crystal; symmetry; case; theory; remark; result; expt.
rhombohedral BiFeO3; R3c; -; r2SCAN meta-GGA; without LO-TO splitting; highest phonon wavenumber at q = 0 (without LO–TO splitting) 630 cm-1; highest zone-centre phonon 598.84 cm⁻¹ (R3c, E mode, highest Raman-active mode)
WMoGeSi₃; P4mm; -; SCAN; -; DOS at the Fermi level 0.075 states/eV per atom; -
Ag₇Cu₅Sn₃Sb; Pmm2; -; DFT (PBE); -; calculated band gap 0.00 eV; -
ScCu2AlO4; P-3m1; -; r2SCAN meta-GGA; -; calculated band gap 2.20 eV; -
rock-salt ScN; Fm3̄m; shear strain of +0.75% between the [001] and [110] directions; PET-OMAD-S (machine-learned potential); -; "energy difference ΔE with respect to the unstrained lattice 0.340 meV/atom; shear stress σ_s 1.269 GPa"; -
MgZn₂O₃; P3m1; under biaxial strain of +1.5% in the (101̄0) plane; PET-OMat-S+D3(BJ) (machine-learned potential); -; "energy difference ΔE with respect to the unstrained lattice 3.042 meV/atom; average of the two in-plane principal stresses (tension taken as positive) 2.709 GPa"; -
TiRuIrAl; P4mm; -; DFT (PBEsol); -; lowest optical phonon frequency at Γ (imaginary shown as negative) 145.1 cm-1; -
orthorhombic perovskite BaPbO₃; -; +0.5% uniaxial deformation along [100]; DFT (PBEsol); -; cell volume per atom 15.7 Å³/atom; unstrained BaPbO3 (Imma): volume 15.44 Å³/atom (diffraction)
Cs₂SeBr₆; Fm3̄m; under biaxial strain of +1% in the (001) plane; r2SCAN+D3(BJ)-ATM; -; static ε_r 7.4; -
ZrSiC₂; P3m1; biaxially strained by +2% in the (0001) plane, cell otherwise fixed; DFT (PBEsol); -; lowest optical phonon frequency at Γ (imaginary shown as negative) 48.97 cm-1; -
Ti₂TaNbB₈; Pmmm; under biaxial strain of +3% in the (100) plane; PET-OMat-S (machine-learned potential); -; "energy difference ΔE with respect to the unstrained lattice 28.56 meV/atom; average of the two in-plane principal stresses (tension taken as positive) 16.12 GPa"; -
BaPbF₂I₂; R3̄m; -; RPBE; -; cell volume per atom 36.6 Å³/atom; -
hcp Ni; P6₃/mmc; -; r2SCAN meta-GGA; -; "energy relative to fcc 42.61 meV/atom; Poisson's ratio (Hill) 0.317; longitudinal wave speed c_L in a polycrystal 5.951 km/s; polycrystalline shear wave velocity 3.083 km/s; elastic-constant Debye temperature T_D 468.5 K"; "Ni (Fm-3m): longitudinal speed of sound 5.63 km/s (293 K, isotropic solid), transverse speed of sound 2.989 km/s (polycrystal, ultrasonic), Debye temperature 450 K (calorimetric, low-temperature limit); Ni (phase not stated): Poisson's ratio 0.31 (polycrystal, 298 K, wrought, value given for metal and its alloys)"
La₂WS₆; R3̄; pressurized to 4.5 GPa; rSCAN; -; calculated band gap 0.00 eV; -
InGaSb₂; P3m1; -; DFT (PBEsol); doubtful; "Hill shear modulus 24.05 GPa; Hill-averaged Young's modulus 61.40 GPa; elastic constant C11 79.62 GPa; elastic constant C12 30.87 GPa; elastic constant C13 23.59 GPa; elastic constant C33 97.58 GPa"; -
Ba₂GeTe₃; P3̄m1; -; SevenNet-0 (machine-learned potential); without LO-TO splitting; highest phonon wavenumber at q = 0 (without LO–TO splitting) 143 cm-1; -